First-principles data

| Crystal | Space group | System | Theory | Remark | Result | measured |
|---|---|---|---|---|---|---|
| O4RuTa | Cmmm, No. 65 | - | r²SCAN | the magnetic order is undecided | maximum local magnetic moment 0.67 Bohr magnetons; μ0M 0.18 T; modulus of the electron spin polarization P(EF) 80 %; ferromagnetic stabilization energy relative to the lowest competing magnetic order 1 meV per magnetic atom | - |
| ReOs3B2 | P3m1 | - | r²SCAN | - | volume 11.7 Å^3/atom | - |
| Cs3Mo2Cl9 | P-3m1 | - | r²SCAN+U+rVV10 | - | volume 28.7 Å^3/atom | Cs3Mo2Cl9 (P63/mmc): volume = 29.07 Å³/atom (diffraction) |
| BeCO3 (beryllium carbonate) | P4_122, No. 91 | - | HSE | - | computed minimum direct band gap 8.24 eV | - |
| spinel CdS4Y2 | - | - | r²SCAN+D4 | - | crystallographic density Dx 3.94 g/cm³; formation energy with respect to competing phases -2 meV atom⁻¹ | density = 3.94 g/cm³ (spinel, X-ray density) |
| C2Cr2V | Cmcm, No. 63 | compare: mixture | LDA | - | LDA equilibrium volume 8.75 Å^3/atom; LDA formation energy -0.295 eV/atom; largest atomic magnetic moment in the local density approximation 0.00 Bohr magnetons | volume = 9.27 Å³/atom (diffraction) |
| LiMnO4V | Cmcm, No. 63 | - | r²SCAN+U | - | smaller of the donor d-orbital contribution to the VBM and the acceptor d-orbital contribution to the CBM 52 % | - |
| F6NiRu | R-3, No. 148 | - | r²SCAN+rVV10 | - | maximum local magnetic moment 1.68 Bohr magnetons; μ0M 0.00 T | - |